{"formula": "intermetallic GdAu2Li", "sg": "#225", "xc": "DFT-HSE06", "theoretical energy band gap [eV]": 0.0}
{"formula": "intermetallic TiCrIr6", "sg": "#123", "xc": "DFT-HSE06", "theoretical energy band gap [eV]": 0.0}
{"formula": "hafnium titanium selenide HfTi2Se6", "sg": "#12", "xc": "DFT-PBEsol", "formation enthalpy [eV atom⁻¹]": -0.9}
{"formula": "SbGaSeTe2", "sg": "#160", "case": "under 4 GPa", "xc": "WC", "average DOS within approximately ±0.2 eV of the Fermi level [states/eV per atom]": 0.201}
{"formula": "Fe3Ni2", "sg": "P-3m1", "xc": "DFT-r2SCAN", "net spin moment [μ_B/atom]": 2.1, "expt.": "Fe0.6Ni0.4 (alloy, Fm-3m): saturation moment per atom 1.82 μB"}
{"formula": "TlRbSn2O3", "sg": "R-3m", "xc": "DFT (LDA)", "theoretical smallest valence-to-conduction band gap at the same k-point [eV]": 1.385}
{"formula": "MnK2GeF6", "sg": "#148", "xc": "MS-B86bl", "remark": "doubtful: it includes the strain energy of another functional's geometry", "formation enthalpy [eV atom⁻¹]": -2.4}
{"formula": "yttrium niobium germanide YNbGe", "sg": "#139", "xc": "DFT-PBEsol", "formation enthalpy [eV atom⁻¹]": -0.7}
{"formula": "intermetallic Pd5Ag", "sg": "#12", "xc": "DFT (LDA)", "average DOS within approximately ±0.2 eV of the Fermi level [states/eV per atom]": 1.646}
{"formula": "Al3ZnNiPtZr3", "sg": "#174", "xc": "DFT-PBEsol", "formation enthalpy [eV atom⁻¹]": -0.7}
{"formula": "CsH3Cd2S2O10", "sg": "C2/m", "xc": "DFT-r2SCAN", "VRH shear modulus G [GPa]": 19.26, "Young's modulus E in the Hill approximation [GPa]": 48.64, "Poisson's ratio (Voigt–Reuss–Hill average)": 0.263, "longitudinal acoustic velocity (polycrystalline average) [km/s]": 3.791, "polycrystalline transverse sound velocity [km/s]": 2.150}
{"formula": "bismuth indium fluoride BiInF6", "sg": "#148", "xc": "DFT-r2SCAN", "lattice parameter a [Å]": 5.418, "c-axis length [Å]": 15.55, "density [g/cm3]": 5.515, "mean nearest-neighbour distance [Å]": 2.108}
{"formula": "magnesium scandium aluminum telluride MgScAlTe4", "sg": "#82", "xc": "DFT-r2SCAN", "reciprocal of the direction-averaged inverse hole effective mass [mₑ]": 0.995, "VRH shear modulus G [GPa]": 11.22, "Young's modulus E in the Hill approximation [GPa]": 29.29, "second-order elastic constant C11 [GPa]": 35.83, "second-order elastic constant C12 [GPa]": 23.29}
{"formula": "TaP", "sg": "Fm-3m", "xc": "PET-OMat-S (machine-learned potential)", "compression modulus [GPa]": 180, "expt.": "TaP (I41md): bulk modulus 225 GPa (synchrotron XRD in a diamond anvil cell)"}
{"formula": "intermetallic NaBi2", "sg": "#227", "xc": "MACE-MPA-0 (machine-learned potential)", "formation enthalpy [eV atom⁻¹]": -0.1}
{"formula": "intermetallic UIr", "sg": "#14", "case": "uniaxial ε_[010] = +4.5%, ε⊥ = 0", "xc": "DFT-PBEsol", "net spin moment [μ_B/atom]": 0.8, "expt.": "unstrained UIr (P21/c): saturation moment per atom 0.25 μB (2 K, magnetisation along the easy axis)"}
{"formula": "intermetallic HfTiNbPb", "sg": "#99", "xc": "DFT-PBEsol", "remark": "without LO-TO splitting", "highest phonon wavenumber at q = 0 (without LO–TO splitting) [cm-1]": 247}
{"formula": "intermetallic Co5Ru4Ni", "sg": "#156", "xc": "DFT-PBEsol", "V/N [Å³/atom]": 12}
{"formula": "Ag2TiCl6", "sg": "R-3", "xc": "HSE06+D3(BJ)", "theoretical energy band gap [eV]": 2.8}
{"formula": "ScPdNiGa", "sg": "F-43m", "xc": "MACE-MPA-0 (machine-learned potential)", "longitudinal acoustic velocity (polycrystalline average) [km/s]": 4.628, "polycrystalline transverse sound velocity [km/s]": 1.856, "Debye temperature ΘD from the average sound velocity [K]": 252.9}
{"formula": "intermetallic Ba3Al3CdAu4", "sg": "#8", "xc": "WC", "theoretical energy band gap [eV]": 0.0}
{"formula": "ZrMgLiNaSe4", "sg": "#10", "case": "-0.5% [100] uniaxial strain", "xc": "DFT-HSE06", "me* [mₑ]": 0.48}
{"formula": "YAu4Hg2", "sg": "I4/mmm", "xc": "PET-OMAD-S (machine-learned potential)", "VRH shear modulus G [GPa]": 18.82, "Young's modulus E in the Hill approximation [GPa]": 53.52, "second-order elastic constant C11 [GPa]": 152.6, "second-order elastic constant C12 [GPa]": 97.34, "second-order elastic constant C13 [GPa]": 86.37, "second-order elastic constant C33 [GPa]": 189.9}
{"formula": "intermetallic LuCu5", "sg": "#191", "xc": "DFT-PBEsol", "V/N [Å³/atom]": 14}
{"formula": "Ca3Ag4In2", "sg": "C2/m", "xc": "DFT-r2SCAN", "V/N [Å³/atom]": 25}
{"formula": "strontium manganese nitride Sr3MnN3", "sg": "#176", "case": "spin polarization neglected", "xc": "DFT-r2SCAN", "average DOS within approximately ±0.4 eV of the Fermi level [states/eV per atom]": 0.693}
{"formula": "titanium indium chloride TiInCl6", "sg": "#148", "xc": "DFT-PBEsol", "remark": "without LO-TO splitting", "highest phonon wavenumber at q = 0 (without LO–TO splitting) [cm-1]": 279}
{"formula": "orthorhombic FeBiO3", "case": "under 6 GPa", "xc": "DFT-r2SCAN", "remark": "not the ground state", "V/N [Å³/atom]": 12, "expt.": "FeBiO3 (R3c) at ambient pressure: volume 12.48 Å³/atom (diffraction)"}
{"formula": "intermetallic CsNaMgPb", "sg": "#40", "xc": "SCAN+rVV10", "average DOS within approximately ±0.2 eV of the Fermi level [states/eV per atom]": 0.392}
{"formula": "potassium zinc chloride KZnCl3", "sg": "#221", "xc": "DFT-HSE06", "V/N [Å³/atom]": 24}
{"formula": "intermetallic Sc3Ru2Zn4", "sg": "#12", "xc": "PET-OMat-S (machine-learned potential)", "compression modulus [GPa]": 94}
{"formula": "intermetallic PdSn4", "sg": "#68", "case": "uniaxial ε_[100] = +3%, ε⊥ = 0", "xc": "DFT-r2SCAN", "mean nearest-neighbour distance [Å]": 2.830, "shortest Pd–neighbor distance in the first coordination shell [Å]": 2.830, "longest Pd–X distance (X = first-shell neighbor) [Å]": 2.835}